Calculated properties

formula; space group; case; method; remark; result; experiment
B2 IrAl; -; -; SCAN; -; lattice constant a 2.969 Å; a = 2.987 Å
Ba3MgTa2O9; P-3m1; -; HSEsol; -; electronic permittivity 4.12; -
rubidium copper chloride (Rb2CuCl4); Cmce; -; vdW-DF2; -; bulk modulus 18 GPa; -
neodymium scandium oxide (NdScO3); Pnma; with r2SCAN cell and atomic positions; PBE0; 4f levels left out; calculated least direct gap 6.91 eV; NdScO3 (Pnma): optical gap 5.52 eV (extrapolated as a direct edge, at an unstated temperature, by spectroscopic ellipsometry, on a film)